Compound; Space group; System; Theory; Volume [Å³/atom]; measured
SnCaSiO5; P-1; -; r2SCAN; 12.2; SnCaSiO5 (C2/c): volume = 12.16 Å³/atom (diffraction)
Gd2O2(CN2) (gadolinium oxycyanamide); P-3m1; -; PBE; 14.8; -
LuPt2Zn; Fm-3m; -; r2SCAN; 17.1; -
TaInSr2O6; C2/m; -; r2SCAN; 13.4; volume = 13.61 Å³/atom (diffraction)
ReMoKO6; P4/mmm; no spin; r2SCAN; 12.6; -
CrZnF5; C2/c; -; r2SCAN; 12.1; -
Hf3BN; Cmcm; -; r2SCAN; 14.3; -
AlOI (aluminium oxyiodide); Pca21; -; PBE; 25.0; -